Formula; Symmetry; Case; experiment; Theory; Remark; Formation energy from the elements [eV/atom]
LuHf2Zr; Pmm2; -; -; SCAN; -; 0.03
orthorhombic Be2Cd2S3Se; Pmm2, No. 25; -; -; PET-MAD-S 1.6+D3(BJ) (machine-learned potential); -; -0.93
orthorhombic K3RbSeTe4; Imm2, No. 44; -; -; DFT-LDA; doubtful: it includes the strain energy of another functional's geometry; -0.55
rhombohedral Cd2Mg2O7Zn3; R3m, No. 160; -; -; GGA-PBE; -; -1.61
rhombohedral MoN4Ti2Zr; R3m, No. 160; -; -; PET-MAD-S 1.6 (machine-learned potential); -; -1.51
orthorhombic Cr2HfN6Ta3; Pmm2, No. 25; -; -; MACE-MPA-0 (machine-learned potential); -; -0.94
trigonal Al2MoO6; P-31m, No. 162; -; -; GGA-PBEsol; -; -2.59
tetragonal AlGaMn2Sn2; P4mm, No. 99; ferromagnetic; -; GGA-PBEsol; doubtful: it includes the strain energy of another functional's geometry; -0.07
MoS4Sn; -; 2D slab; -; GGA-PBEsol; -; -0.44
monoclinic B5N6Sc; Cm, No. 8; -; -; DFT-LDA; doubtful: it includes the strain energy of another functional's geometry; -1.67
hexagonal CGe; P63/mmc, No. 194; -; -; r2SCAN+D3(BJ); -; 1.34
orthorhombic F5W2; Imma, No. 74; -; -; r²SCAN; doubtful: it includes the strain energy of another functional's geometry; -1.45
hexagonal Fe2SeTe; P-6m2, No. 187; -; -; r²SCAN; doubtful: it includes the strain energy of another functional's geometry; 0.02
S3Sc4Se3; -; 2D slab; -; MACE-MPA-0 (machine-learned potential); -; -1.75
monoclinic Ca2O4Si; P21/c, No. 14; -; formation enthalpy = -2308 kJ/mol (powder, 298 K, high-temperature oxide melt solution calorimetry); GGA-PBEsol; -; -3.14
hexagonal KNa2Te3; P-62m, No. 189; -; -; r2SCAN+D3(BJ); doubtful: it includes the strain energy of another functional's geometry; -0.87